CuNiGe3O8 [Cm], -2.25% biaxial strain in the (100) plane, other dimensions held
functional: hybrid DFT (HSE06)
lowest q = 0 optical phonon frequency ν_opt (minus sign if imaginary): 167.1 cm^-1

ordered Sn0.2Si0.8C [I-4m2, No. 119]
functional: DFT (PBEsol)
remark: without LO-TO splitting
highest-frequency Γ mode without LO–TO splitting: 876 cm^-1

LiNaSO4 [I-4, No. 82]
functional: DFT (PBEsol)
lowest q = 0 optical phonon frequency ν_opt (minus sign if imaginary): 104.8 cm^-1
orientationally averaged electronic relative permittivity ε_r,∞: 2.138
long-wavelength refractive index n_∞ averaged over polarisation directions: 1.462
optical anisotropy Δn (n_e − n_o): 0.004
expt.: LiNaSO4 (P31c): refractive index 1.495 (powder, at 589 nm, along c, grain immersion in white light)

cesium titanium(IV) chloride [Fm-3m, No. 225]
functional: DFT (r2SCAN)
cell volume per atom: 30.5 Å^3/atom
expt.: volume 29.64 Å³/atom (diffraction)

ordered Mg0.5Cd0.5SnSb2 [I-4, No. 82]
functional: hybrid DFT (HSE06)
theoretical E_g: 0.59 eV

BaZrP2O8 [P-3m1, No. 164]
functional: DFT (r2SCAN)
remark: without LO-TO splitting
highest-frequency Γ mode without LO–TO splitting: 1207 cm^-1

ordered Cd0.5Zn0.5Se0.5Te0.5 [R3m, No. 160], +0.8% biaxial strain in the (10-10) plane
functional: DFT (PBEsol)
theoretical E_g: 0.55 eV

Al4InNPAs3 [Cm, No. 8]
functional: hybrid DFT (HSE06)
theoretical E_g: 1.45 eV

ScNaTe2 [P-42_1m, No. 113], on the lattice of ScAgTe2
functional: DD-r2SCANH
theoretical E_g: 1.34 eV
expt.: unstrained ScNaTe2 (R-3m): band gap 1.2 eV (powder, optical absorption)

ErFe2Si2 [I4/mmm, No. 139], +1% biaxial strain in the (001) plane
functional: DFT (r2SCAN)
remark: doubtful: the cell isn't fully relaxed
net magnetization: 0.96 μB/atom

AuCuBr6 [R-3]
functional: DFT (r2SCAN)
cell volume per atom: 27.0 Å^3/atom

KF3 [R-3m, No. 166]
functional: WC
remark: doubtful
electron effective mass: 2.96 mₑ

ditantalum pentoxide [Cmmm, No. 65], +1.6% biaxial strain in the (010) plane
functional: DFT (r2SCAN)
unit-cell parameter a: 3.900 Å
unit-cell parameter b: 12.91 Å
c: 3.920 Å
crystallographic density D_x: 7.436 g cm⁻³
average nearest-neighbor distance: 1.947 Å
shortest Ta–X distance (X in the first shell): 1.897 Å
expt.: unstrained Ta2O5 (orthorhombic): density 8 g/cm³

ZrMoCN [P31m]
functional: hybrid DFT (HSE06)
remark: doubtful: it includes the strain energy of another functional's geometry
E_form: -0.52 eV atom⁻¹

Ca2ZnC3N6 [C2/m], at 16 GPa
functional: DFT (PBEsol)
remark: without LO-TO splitting
highest-frequency Γ mode without LO–TO splitting: 2155 cm^-1

Mg6IrRh2 [P-3m1, No. 164]
functional: DFT (PBEsol)
cell volume per atom: 16.4 Å^3/atom

Nb3Mo2Pd [P4/mmm, No. 123]
functional: DFT (r2SCAN)
E_form: -0.14 eV atom⁻¹

KSnAs [P3m1, No. 156]
functional: DFT (PBEsol)
electron effective mass: 0.09 mₑ

hexagonal Pd2Ge, +3% biaxial strain in the (0001) plane
functional: DFT (PBEsol)
lowest q = 0 optical phonon frequency ν_opt (minus sign if imaginary): 65.85 cm^-1

boron nitride [P-6m2, No. 187], +1% uniaxial strain along [0001]
functional: vdW-DF-cx
cell volume per atom: 8.7 Å^3/atom
expt.: unstrained BN (F-43m): volume 5.91 Å³/atom (diffraction)

HfTaNi4Si4 [Cmmm, No. 65], at 15 GPa
functional: DFT (PBEsol)
remark: without LO-TO splitting
highest-frequency Γ mode without LO–TO splitting: 606 cm^-1

SrMg2SbBi [P3m1, No. 156]
functional: DFT (r2SCAN)
electron effective mass: 0.31 mₑ

AlB3N4 [Pm], -1.5% uniaxial strain along [001]
functional: hybrid DFT (HSE06)
theoretical E_g: 4.26 eV

phi-AgIn2 [I4/mcm]
functional: mBEEF
cell volume per atom: 22.2 Å^3/atom
expt.: volume 22.17 Å³/atom (diffraction)